Computed values

At the HISS level, the (11-20) face of La1 P1 Pd1 (space group P6₃/mmc, #194) (6.3 Å slab) shows a computed smallest direct gap of 0.497 eV.
According to DFT-HSE06, the (1 0 0) face of K2 O4 P1 Tl1 (space group Imm2, #44) (11.3 Å slab) has a computed smallest direct gap of 4.573 eV.
According to HISS, Hf3 S8 Sn1 (space group P2/m, #10) has a computed smallest direct gap of 2.484 eV and a directional harmonic mean hole mass ⟨1/mh*⟩⁻¹ of 0.979 m0.
At the TM level, the (1 0 0) face of As1 S1 Th1 (space group P4/nmm, #129) (7.9 Å slab) shows a computed smallest direct gap of 0.737 eV.
In the lab, bulk AgInSe2 (I-42d) shows a band gap of 1.18 eV. According to optB88-vdW, the (1 0 0) face of silver indium diselenide (space group Pna2₁, #33) (3.7 Å slab) has a computed smallest direct gap of 2.060 eV.
According to DFT-HSE06, Au1 La1 O1 (space group R-3m, #166) has a computed smallest direct gap of 1.683 eV.
According to DFT-PBEsol, the (0 0 1) face of Bi1 O3 Sc1 (space group P2₁/c, #14) (15.0 Å slab) has a computed smallest direct gap of 2.858 eV.
Experimentally, PbI2 (P63mc) has a band gap of 2.54 eV (nanostructure, 6 nm, 4 K, band-edge exciton photoluminescence peak wavelength). According to DFT (LDA), 4H-lead(II) iodide (space group P6₃mc, #186) has a computed smallest direct gap of 2.077 eV.
At the HISS level, the (0 1 0) face of Ga2 In3 P3 Sb2 (space group Cm, #8) (6.3 Å slab) shows a computed smallest direct gap of 1.417 eV.
According to DFT-PBEsol, the (0 1 0) face of Bi1 O6 Pb2 Sc1 (space group P2₁/c, #14) (5.8 Å slab) has a computed smallest direct gap of 1.418 eV.
At the HSEsol+SOC level, Bi1 Ga1 Pt2 Zr2 (space group I-42d, #122) shows a computed smallest direct gap of 1.114 eV and a directional harmonic mean hole mass ⟨1/mh*⟩⁻¹ of 0.450 m0.
According to r2SCAN+D3(BJ)-ATM, the (0 1 0) face of Cu1 In1 S3 Sr1 (space group P2₁/m, #11) (7.8 Å slab) has a computed smallest direct gap of 1.914 eV.
According to HISS+SOC, Hf1 Pt4 S4 Se6 (space group Cm, #8) has a computed smallest direct gap of 1.554 eV and a directional harmonic mean hole mass ⟨1/mh*⟩⁻¹ of 0.613 m0.
At the DFT-HSE06 level, the (11-20) face of Al1 Ga3 N2 P2 (space group R3m, #160) (8.8 Å slab) shows a computed smallest direct gap of 1.296 eV.
At the DFT-r2SCAN level, the (0 1 0) face of Cd3 Cs1 Li1 O4 (space group Cm, #8) (3.7 Å slab) shows a computed smallest direct gap of 1.831 eV.
According to evGW0@r2SCAN, a sheet of Ga2TeS (space group P63mc) (1 layer) has a computed smallest direct gap of 2.701 eV.
At the DFT-PBEsol level, Pb3SSe2 (space group P21/m) shows a computed smallest direct gap of 0.184 eV.
At the GW (G0W0@r2SCAN) level, the (001) surface of CoAsTe (space group P213) (8.9 Å film) (remark: doubtful) shows a computed smallest direct gap of 0.901 eV.
At the HSE12 level, rubidium calcium chloride (space group P4/mbm, #127) shows a computed smallest direct gap of 7.068 eV.
According to HSE06+D3, a nanosheet of tellurium disulfide (space group C2, #5) (N = 2 layers) has a computed smallest direct gap of 2.884 eV.
At the DFT-HSE06 level, the (1 0 0) face of Bi2 Cs1 Rb1 S4 (space group C2, #5) (15.7 Å slab) shows a computed smallest direct gap of 2.627 eV.
According to MS0, As1 Ga3 In2 P4 (space group Imm2, #44) has a computed smallest direct gap of 1.406 eV.
At the HSEsol level, the (0 0 1) face of barium orthogermanate (space group I4/mmm, #139) (12.9 Å slab) shows a computed smallest direct gap of 3.492 eV.
In the lab, BiSeI (Pnma) shows a smallest direct gap of 1.39 eV (film, room-temperature photoluminescence peak). According to r2SCAN+D3(BJ), the (0 1 0) face of bismuth selenoiodide (space group Pnma, #62) (8.5 Å slab) has a computed smallest direct gap of 2.244 eV.